When Heusler Ni2TiGa [Fm-3m] is calculated with vdW-DF-cx, the enthalpy of formation is -0.57 eV atom⁻¹. In experiments on it, the formation enthalpy is -170 kJ/mol (298 K, direct reaction calorimetry).